According to PBEsol, Ga7P2As4Sb in Cm has a lattice constant a of 6.936 Å, a lattice constant b of 4.004 Å and a lattice constant c of 23.02 Å. At the r2SCAN level, a Pb-on-Ga substitution in CaGa2Mg in P4/mmm, No. 123 (substituted fraction x = 1/16) shows a lattice constant a of 3.495 Å, a lattice constant c of 7.031 Å, a mean distance from the doped site to its 13 nearest neighbours of 3.236 Å and a change in volume per atom of 2.203 %. According to r2SCAN, an O-on-N substitution (site 1 of 3) in ordered Zr0.125Ti0.875N in Cmmm, No. 65 (substituted fraction x = 1/16) has a lattice constant a of 6.063 Å, a lattice constant b of 8.584 Å, a lattice constant c of 6.065 Å, a mean distance from the doped site to its 6 nearest neighbours of 2.235 Å and a change in volume per atom of 0.307 %. According to r2SCAN+D3(BJ), a Si-on-Ga substitution (site 2 of 4) in δ-GaSe (substituted fraction x = 1/24) has a lattice constant a of 3.755 Å, a lattice constant c of 32.03 Å, a mean distance from the doped site to its 4 nearest neighbours of 2.374 Å and a change in volume per atom of -0.446 %. According to r2SCAN, a Ge-on-P substitution (site 2 of 2) in Al5GaP3Sb3 in Pmm2, No. 25 (substituted fraction x = 1/6) has a lattice constant a of 4.045 Å, a lattice constant b of 12.51 Å, a lattice constant c of 5.872 Å, a mean distance from the doped site to its 4 nearest neighbours of 2.445 Å and a change in volume per atom of 0.896 %. At the PBEsol level, a (100) film of Au2Cu8Ge (about 13 Å thick (on the ordered crystal's own axes)) shows a lattice constant a of 4.507 Å, a lattice constant b of 5.196 Å, a mean distance to the nearest neighbour of 2.516 Å and a height between the outermost atoms of 10.55 Å. According to r2SCAN, a Nb-on-Hf substitution in Be2Hf in P6/mmm, No. 191 (substituted fraction x = 1/12) has a lattice constant a of 3.773 Å, a lattice constant c of 3.147 Å, a mean distance from the doped site to its 12 nearest neighbours of 2.636 Å and a change in volume per atom of -1.003 %. According to r2SCAN, Pd2AuCu9 in P4/mmm has a lattice constant a of 3.699 Å and a lattice constant c of 11.04 Å. According to r2SCAN, a Ti-on-Ge substitution in L21 Co2FeGe (substituted fraction x = 1/8) has a lattice constant a of 5.721 Å, a mean distance from the doped site to its 8 nearest neighbours of 2.482 Å and a change in volume per atom of 0.919 %. According to r2SCAN, a Ta-on-Ti substitution (15-fold site) in Co7Nb4Ti2 in R3m, No. 160 (substituted fraction x = 1/8) has a lattice constant a of 4.845 Å, a lattice constant c of 26.14 Å, a mean distance from the doped site to its 15 nearest neighbours of 2.908 Å and a change in volume per atom of 0.205 %. At the r2SCAN level, AlNbO4 in P2, No. 3 shows a lattice constant a of 5.923 Å, a lattice constant b of 5.332 Å, a lattice constant c of 9.629 Å and a β of the conventional cell of 93.21 °. At the r2SCAN+D3(BJ) level, an I-on-Te substitution (site 2 of 4) in Ga7InS4Te4 in P3m1, No. 156 (substituted fraction x = 1/12) shows a lattice constant a of 3.864 Å, a lattice constant c of 32.70 Å, a mean distance from the doped site to its 3 nearest neighbours of 2.775 Å and a change in volume per atom of -0.152 %. At the HSE06 level, α-Na2O4U shows a lattice constant a of 5.710 Å, a lattice constant b of 9.803 Å, a lattice constant c of 3.493 Å, a density of 5.912 g/cm³, a mean distance to the nearest neighbour of 2.103 Å and a shortest distance between two atoms of 1.888 Å. As measured, Na2O4U (Pbam) has a = 9.762, b = 5.729, c = 3.496 Å (295 K, on the paper's own axes). As measured, Na2O4U (orthorhombic, Fmmm) has a density of 5.51 g/cm³. At the r2SCAN level, a Bi-on-Al substitution in β1-AlCu3 (substituted fraction x = 1/8) shows a lattice constant a of 5.853 Å, a mean distance from the doped site to its 8 nearest neighbours of 2.663 Å and a change in volume per atom of 3.715 %. At the PBEsol level, a (100) slab of Al3Mn (≈9-Å-thick layer) shows a lattice constant a of 6.198 Å, a lattice constant b of 6.612 Å, a mean distance to the nearest neighbour of 2.390 Å and a height between the outermost atoms of 7.802 Å. According to r2SCAN+rVV10, ordered MoS1.5Te0.5 in C2/m, No. 12 has a lattice constant a of 26.79 Å, a lattice constant b of 3.261 Å and a lattice constant c of 5.617 Å. At the r2SCAN level, an Os-on-Fe substitution (site 2 of 3) in Fe5Hf6Ni in C2/m, No. 12 (substituted fraction x = 1/10) shows a lattice constant a of 7.685 Å, a lattice constant b of 13.36 Å, a lattice constant c of 4.450 Å, a mean distance from the doped site to its 8 nearest neighbours of 2.750 Å and a change in volume per atom of 1.258 %. At the r2SCAN level, Ca3MgPd8 in P1, No. 1 shows a lattice constant a of 5.375 Å, a lattice constant b of 5.375 Å and a lattice constant c of 9.322 Å. At the r2SCAN level, CeOsSi3 in I4mm, No. 107 shows a lattice constant a of 4.194 Å and a lattice constant c of 9.981 Å. According to r2SCAN, a K-on-Sr substitution in AuCa2Sr2 in C2/m, No. 12 (substituted fraction x = 1/12) (remark: doubtful: the cells may differ in a second way, such as a distortion that only some of them made, so their differences needn't come from the stated change) has a lattice constant a of 8.468 Å, a lattice constant b of 13.87 Å, a lattice constant c of 8.067 Å, a mean distance from the doped site to its nearest neighbour of 3.315 Å and a change in volume per atom of 1.031 %. At the r2SCAN level, a Cd-on-Ag substitution (site 2 of 2) in Ag2MgSnTe4 in I-4, No. 82 (substituted fraction x = 1/8) shows a lattice constant a of 6.553 Å, a lattice constant c of 12.72 Å, a mean distance from the doped site to its 4 nearest neighbours of 2.860 Å and a change in volume per atom of 1.289 %. According to r2SCAN, a Ge-on-Al substitution in normal spinel Al2MgO4 (substituted fraction x = 1/16) has a lattice constant a of 8.124 Å, a mean distance from the doped site to its 6 nearest neighbours of 2.066 Å and a change in volume per atom of 1.452 %. According to r2SCAN, a Pb-on-In substitution (site 1 of 2) in Al3GaIn4Sb8 in R3m, No. 160 (substituted fraction x = 1/8) has a lattice constant a of 9.028 Å, a lattice constant c of 22.17 Å, a mean distance from the doped site to its 4 nearest neighbours of 2.934 Å and a change in volume per atom of 1.331 %. According to r2SCAN, a S-on-Sb substitution (site 3 of 3) in Al8As3P2Sb3 in Cm, No. 8 (substituted fraction x = 1/6) has a lattice constant a of 26.55 Å, a lattice constant b of 4.084 Å, a lattice constant c of 7.094 Å, a mean distance from the doped site to its 4 nearest neighbours of 2.479 Å and a change in volume per atom of -2.373 %. At the PBEsol level, Ba4Ca3Mg in P4/mmm, No. 123 shows a lattice constant a of 4.416 Å and a lattice constant c of 19.24 Å. According to r2SCAN, a Ge-on-Al substitution (site 2 of 3) in Al6Cu6Ti in C2/m, No. 12 (substituted fraction x = 1/12) has a lattice constant a of 9.753 Å, a lattice constant b of 8.411 Å, a lattice constant c of 5.009 Å, a mean distance from the doped site to its 14 nearest neighbours of 2.814 Å and a change in volume per atom of 0.221 %. According to r2SCAN+rVV10, a Bi-on-Te substitution (site 1 of 2) in NbSe6Te2W3 in P3m1, No. 156 (substituted fraction x = 1/6) has a lattice constant a of 3.394 Å, a lattice constant c of 26.69 Å, a mean distance from the doped site to its 3 nearest neighbours of 2.888 Å and a change in volume per atom of 0.132 %. According to r2SCAN, Cr3Si-type PtTi3 has a lattice constant a of 5.022 Å. When it is measured, a = 5.032 Å (A15). According to r2SCAN, a Si-on-W substitution in MoPt2-type Pt2W (substituted fraction x = 1/9) has a lattice constant a of 2.768 Å, a lattice constant b of 3.934 Å, a lattice constant c of 8.327 Å, a mean distance from the doped site to its 12 nearest neighbours of 2.775 Å and a change in volume per atom of -0.366 %. At the r2SCAN+rVV10 level, an O-on-N substitution in Cl8NW2 in P-1, No. 2 (substituted fraction x = 1/4) shows a lattice constant a of 6.227 Å, a lattice constant b of 6.296 Å, a lattice constant c of 6.921 Å, a mean distance from the doped site to its 2 nearest neighbours of 1.843 Å and a change in volume per atom of -0.337 %. At the r2SCAN level, a B-on-C substitution (site 1 of 3) in C3Ge2Si3 in Pm, No. 6 (substituted fraction x = 1/12) shows a lattice constant a of 4.811 Å, a lattice constant b of 3.212 Å, a lattice constant c of 6.829 Å, a mean distance from the doped site to its nearest neighbour of 1.671 Å and a change in volume per atom of 1.283 %. At the r2SCAN+D3(BJ) level, Mo2S2SeTe in P-6m2, No. 187 shows a lattice constant a of 3.286 Å and a lattice constant c of 25.99 Å.